Sc3Fe3InGa8 in Pm-3m by r²SCAN (remark: the magnetic order is undecided) => largest atomic moment 2.35 μB, magnetisation 0.00 T, size of the spin polarisation at Fermi level 0.00 %, lead of parallel spins over the best other order -177 meV per magnetic atom
Ag16Cu8RuP7Se32 in P1 by r²SCAN (remark: the magnetic order is undecided) => largest atomic moment 0.40 μB, magnetisation 0.01 T, lead of parallel spins over the best other order -1 meV per magnetic atom
AuSn7Ge16O48 in C2 by r²SCAN (remark: the magnetic order is undecided) => largest atomic moment 0.36 μB, magnetisation 0.01 T, lead of parallel spins over the best other order 0.0 meV per magnetic atom
V6Fe7 in R-3m by r²SCAN => largest atomic moment 2.28 μB, magnetisation 0.57 T, size of the spin polarisation at Fermi level 24 %, lead of parallel spins over the best other order -13 meV per magnetic atom
cubic SrVO3 in Pm-3m by r²SCAN => largest atomic moment 0.82 μB, magnetisation 0.21 T, lead of parallel spins over the best other order 4 meV per magnetic atom
Zr2CoCuGe2 in Pmc21 by r²SCAN => largest atomic moment 1.27 μB, magnetisation 0.00 T, size of the spin polarisation at Fermi level 0.00 %, lead of parallel spins over the best other order -49 meV per magnetic atom
Ti2Co12P7 in P-6 by r²SCAN => largest atomic moment 1.22 μB, magnetisation 0.37 T, size of the spin polarisation at Fermi level 35 %, lead of parallel spins over the best other order 72 meV per magnetic atom
Ce5AgSn3 in P63/mcm by r²SCAN+rVV10 => largest atomic moment 1.34 μB, magnetisation 0.31 T, size of the spin polarisation at Fermi level 93 %, lead of parallel spins over the best other order 25 meV per magnetic atom
CrTeBr in Pmmn by r²SCAN+rVV10 (remark: the magnetic order is undecided) => largest atomic moment 3.06 μB, magnetisation 0.45 T, size of the spin polarisation at Fermi level 66 %, lead of parallel spins over the best other order 1 meV per magnetic atom
CaMn2Sb2 in P-3m1 by r²SCAN+rVV10 => largest atomic moment 4.22 μB, magnetisation 0.00 T [measured: ordered moment 3.46 μB (for Mn, neutron diffraction)]
Ga16Sn7ReO32 in Cm by r²SCAN (remark: the magnetic order is undecided) => largest atomic moment 1.46 μB, magnetisation 0.04 T, lead of parallel spins over the best other order -0.1 meV per magnetic atom
Ca2Fe2Ge2N in C2/m by r²SCAN => largest atomic moment 2.31 μB, magnetisation 0.00 T, size of the spin polarisation at Fermi level 0.00 %, lead of parallel spins over the best other order -158 meV per magnetic atom